Calculated properties

Formula; Symmetry; Case; Method; Remark; Result; experiment
Sc6As2PS3; C2/m, no. 12; -; PET-MAD-S 1.6 (machine-learned potential); -; "shear modulus (Hill average) 58.41 GPa; Young's modulus (Hill average) 143.0 GPa; highest zone-centre vibration of the computed cell 328.5 cm⁻¹; energy of mixing from Sc2AsS and Sc2PS in the R-3m structure 0.824 meV/atom; Poisson's ratio (Hill average) 0.224; longitudinal speed of sound in a polycrystal 6.396 km/s"; -
AgIrZn2; I-4m2; -; DFT-PBEsol; -; "elastic constant C13 145.3 GPa; elastic constant C33 202.3 GPa; elastic constant C44 28.53 GPa; Drude plasma energy (mean over directions) 5.548 eV; Drude plasma energy (in the basal plane) 5.048 eV; Drude plasma energy (along c) 6.433 eV"; -
Ta4N3; I4/mmm; +2.4% uniaxial strain along [001], other dimensions held; PET-OMat-S (machine-learned potential); without LO-TO splitting; highest zone-center phonon 560 cm⁻¹; -
LuIn2GaO6; P-6m2; -; DFT-PBEsol; -; "elastic constant C33 242.8 GPa; elastic constant C44 64.21 GPa; Poisson's ratio (Hill average) 0.346; longitudinal speed of sound in a polycrystal 5.671 km/s; transverse speed of sound in a polycrystal 2.751 km/s; elastic Debye temperature 393.8 K"; -
tetragonal silicon(IV) sulfide; I-42d, no. 122; ε_biax = +0.8% in the (100) plane; MACE-MPA-0 (machine-learned potential); -; "energy relative to the unstrained cell 0.627 meV/atom; mean in-plane stress, positive in tension 0.533 GPa"; -
Zn2Cd2STe2Se; Pm, no. 6; -; DFT-HSE06; -; theoretical smallest direct gap 1.042 eV; -
K2Na2TiTe4; C222; -2% biaxial strain in the (100) plane; GLLB-SC; -; theoretical smallest direct gap 2.250 eV; -
AlYSe3; P3m1, no. 156; -; rev-vdW-DF2; -; formation energy -1.39 eV per atom; -
BaMg2S3; Immm; -; evGW0@PBEsol; -; theoretical smallest direct gap 3.899 eV; -
zinc-blende gallium mononitride; F-43m, no. 216; ε_biax = -1.2% in the (110) plane; GFN1-xTB (tight binding); -; volume 12.7 Å³ per atom; unstrained GaN (P63mc): volume 11.52 Å³/atom (diffraction)
Zn2Pb3Se5; R3m, no. 160; +2% biaxial strain in (0001), no Poisson relaxation; r2SCAN+rVV10; -; "mean distance to the nearest neighbour 2.652 Å; shortest distance from Pb to its first shell of neighbours 2.878 Å; longest distance from Pb to its first shell of neighbours 2.906 Å"; -
Al3GaN4; P3m1, no. 156; uniaxial [0001] strain of +2.4%, laterally clamped; DFT-HSE06; -; theoretical band gap 4.41 eV; Al0.75Ga0.25N (alloy, wurtzite, P63mc): band gap 5.25 eV (film, 300 K, deep-UV photoluminescence)
NbPt4; I4/m; -; DFT-PBEsol; -; "density of states within about 0.2 eV of the Fermi level 1.025 states/eV per atom; shear modulus (Hill average) 105.5 GPa; Young's modulus (Hill average) 281.1 GPa; elastic constant C11 401.4 GPa; elastic constant C12 205.7 GPa; elastic constant C13 228.7 GPa"; -
InTi2YC; P4/mmm, no. 123; -; DFT-HSE06; -; "density of states within about 0.2 eV of the Fermi level 0.553 states/eV per atom; shear modulus (Hill average) 91.38 GPa; Young's modulus (Hill average) 221.2 GPa; elastic constant C11 270.6 GPa; elastic constant C12 91.24 GPa; elastic constant C13 38.84 GPa"; -
Zn2NaCsP2; P-3m1, no. 164; -; DFT (LDA); -; hole mass (harmonic mean over directions) 0.178 m_e; -
MnRu; R-3m, no. 166; with the lattice vectors of NiMn; DFT-r2SCAN; -; "mean distance to the nearest neighbour 2.484 Å; mean distance from the Ru site to its 12 nearest neighbours 2.624 Å"; -